Calculated properties

At the r²SCAN level, Na2SbO3 (C2/m) shows a calculated energy gap of 1.97 eV. At the HSE level, RbBi2IF6 (C2) shows a calculated smallest valence-to-conduction band separation at the same k-point of 4.23 eV. According to GGA-PBE, PtIrTm (Imma) has an atomic volume of 18.2 Å³/atom. According to r²SCAN, Ba3RhC3N3 (P6_3/m) has a net spin moment of 0.00 μB per atom. According to r²SCAN, BaGdAuSe3 (Cmcm) (remark: the magnetic order is undecided) has a net spin moment of 0.00 μB per atom. According to r2SCAN+U, NiLa3O6 (C2/m) has a calculated density of 5.88 g/cm^3 and an energy above the convex hull of competing phases of 133 meV per atom. At the r²SCAN level, Eu2BrF3 (P-3m1) (remark: the magnetic order is undecided) shows a largest site-resolved magnetic moment of 6.75 Bohr magnetons, a μ_0M_s of 1.49 T and an energy by which FM order is favored over the best competing order of 0.0 meV per magnetic atom. According to r²SCAN, Co4MgY3 (Pmm2) has a largest site-resolved magnetic moment of 1.88 Bohr magnetons, a μ_0M_s of 0.44 T, a Fermi-level spin polarization magnitude of 12 % and an energy by which FM order is favored over the best competing order of 14 meV per magnetic atom. At the r2SCAN+rVV10 level, β-TiBr3 (P6_3/mcm) shows a largest site-resolved magnetic moment of 0.64 Bohr magnetons, a μ_0M_s of 0.00 T and an energy by which FM order is favored over the best competing order of -91 meV per magnetic atom. At the r²SCAN level, Sn3Mn2 (C2/m) shows an atomic volume of 21.9 Å³/atom. At the r²SCAN level, Ti2RuOs4Ge3 (R-3m) shows a net spin moment of 0.00 μB per atom. At the GGA-PBE level, SmRh2Al3 (P6/mmm) shows an atomic volume of 17.6 Å³/atom. At the r2SCAN+rVV10, harmonic level, BaLiSb (P6_3/mmc) (element: Ba) shows a r2SCAN frequency of the lowest optical mode at Γ (negative values denote imaginary frequencies) of 66 cm^-1, a max. phonon frequency at q = 0 (r2SCAN, without NAC) of 332 cm^-1, a min. cell-doubling phonon freq. (r2SCAN, imaginary as negative) of 36 cm^-1, a largest imaginary phonon frequency (r2SCAN, given as negative, 0 if none) of 0 cm^-1, a highest frequency in the r²SCAN phonon dispersion of 348 cm^-1 and a mean phonon wavenumber at the r²SCAN level of 153 cm^-1. According to r2SCAN+D4, AuI2Br (P-1) has a lattice energy UL of 144.5 kJ mol⁻¹. At the HSE level, ZrHf2O6 (Pmn2_1) shows a calculated smallest valence-to-conduction band separation at the same k-point of 5.55 eV. According to r²SCAN, AgAsSe2 (P2/c) has an atomic volume of 28.9 Å³/atom. Experiment gives AgAsSe2 (R-3m) a volume of 22.54 Å³/atom (diffraction).